First-principles data

When La2Au2Zn15 (R-3m) is calculated with DFT (r2SCAN), the absorption of a small sphere in water (400 to 700 nm) is 14 μm²/μm³ and the absorption of a small sphere in water (700 to 1350 nm) is 3.6 μm²/μm³. When Pd7Pt (Fm-3m) is calculated with DFT (r2SCAN), the nearest neighbours (Pd–Pd) is 2.77 Å and the nearest neighbours (Pd–Pt) is 2.77 Å. We ran DFT (r2SCAN) on Mo3PdN (Pm-3m) and found that its colour CIELAB (L*) is 82, its colour CIELAB (a*) is -2, its colour CIELAB (b*) is -4 and its colour CIELAB (C*) is 4. When Zn4InSe5 (R3m) is calculated with r2SCAN+rVV10, the mean Bader basin volume (Zn) is 14.7 Å³, the mean Bader basin volume (In) is 26.5 Å³ and the mean Bader basin volume (Se) is 31.4 Å³. We ran DFT (r2SCAN) on BaCa3Au2 (C2/m) and found that its elastic constant (C11) is 35.1 GPa, its elastic constant (C12) is 21.0 GPa, its elastic constant (C13) is 10.9 GPa, its elastic constant (C22) is 41.3 GPa, its elastic constant (C23) is 21.7 GPa and its elastic constant (C33) is 32.3 GPa. When SiSeS (Ima2) is calculated with r2SCAN+rVV10, the mean Bader basin volume (Si) is 6.9 Å³, the mean Bader basin volume (Se) is 37.9 Å³ and the mean Bader basin volume (S) is 33.9 Å³. As measured, SrNbO2N (alloy, I4/mcm) has a band gap of 1.9 eV (optical absorption edge). As measured, SrNbO2N (perovskite) has an optical gap of 1.8 eV (powder, approximate value). When SrNbO2N (I4cm) is calculated with hybrid DFT (HSE06), the computed least direct gap is 2.87 eV and the computed band gap with spin-orbit coupling is 2.72 eV. When ErCoIn5 (P4/mmm) is calculated with DFT (r2SCAN), the volume is 22 Å³/atom.